Calculated properties

trigonal Mg₂CdZn₃Se₆ (P3m1), using the Mg₂CdZn₃S₆ cell parameters by DFT-r2SCAN → theoretical smallest direct gap 2.300 eV
wurtzite AlSb by DFT-HSE06 → theoretical smallest direct gap 1.613 eV [measured: AlSb (F-43m): smallest direct gap 2.22 eV (300 K, optical)]
trigonal Cd₂Zn₄S₃Se₃ (P3m1) by DFT-HSE06 → theoretical smallest direct gap 1.736 eV
zinc-blende CdSe (F-43m), +1% biaxial strain in the (110) plane by AM05 → theoretical smallest direct gap 0.583 eV [measured: unstrained CdSe (sphalerite, F-43m): band gap 1.7 eV (300 K, direct)]
Ga5AlP4As2 (P3m1) by MS-PBEl → theoretical smallest direct gap 1.171 eV
rhombohedral Sn₂Ge₃SeTe₄ (R3m), (112̄0) in-plane biaxial strain of -2.4% by DFT-HSE06 → theoretical smallest direct gap 0.550 eV
Li5TaO5 (C2/m) by vdW-DF-cx → theoretical smallest direct gap 3.809 eV
monoclinic Pb₄STe₃ (C2/m), uniaxial strain ε = +0.75% along [010] by r²SCAN0 → theoretical smallest direct gap 1.916 eV
monoclinic C₂MgN₂S₂ (P2₁/c) by DFT (LDA) → theoretical smallest direct gap 3.629 eV
rhombohedral CsRbSn₂O₃ (R3̄m), (101̄0) in-plane biaxial strain of -1.6% by DFT-r2SCAN → theoretical smallest direct gap 1.332 eV
trigonal ZrSn₂O₆ (P3̄1m) by GW (G₀W₀@r²SCAN) → theoretical smallest direct gap 5.153 eV
tetragonal ZnGa₂SnAs₄ (I4̄2m) by r²SCAN50 → theoretical smallest direct gap 3.085 eV
monoclinic RbK₂InCl₄ (P2/m), (001) in-plane biaxial strain of +1.5% by HISS → theoretical smallest direct gap 4.709 eV
trigonal SrZrSeO₆ (P312) by HSE12s → theoretical smallest direct gap 4.195 eV
LiSbSe2 (R-3m) by SCAN0 → theoretical smallest direct gap 1.722 eV
tetragonal NaInGeO₄ (I4̄) by TASK → theoretical smallest direct gap 4.516 eV
β-TeO₃, (101̄0) in-plane biaxial strain of -0.8% by DFT-r2SCAN → theoretical smallest direct gap 2.089 eV
CaYAgSe3 (Cmcm) by DFT-r2SCAN → theoretical smallest direct gap 1.899 eV
orthorhombic BeHg₃S₂Se₂ (Fmm2) by DFT-PBEsol → theoretical smallest direct gap 0.159 eV
rhombohedral ZnHgSi₂O₆ (R3) by DFT-HSE06 → theoretical smallest direct gap 3.704 eV
rhombohedral GaS (R3̄m), uniaxial strain ε = -0.5% along [0001] by GW (G₀W₀@HSE06) → theoretical smallest direct gap 3.156 eV [measured: GaS (3-layer polytype, R-3m): band gap 2.55 eV (film, room-temperature photoluminescence)]
tetragonal CuInSiS₄ (I4̄), (001) in-plane biaxial strain of -0.5% by DFT-r2SCAN → theoretical smallest direct gap 1.912 eV
HgZn4S4Te (R3m) by DFT-HSE06 → theoretical smallest direct gap 0.852 eV
tetragonal CsK₃H₄ (I4/mmm), (001) in-plane biaxial strain of +1.6% by TASK → theoretical smallest direct gap 5.295 eV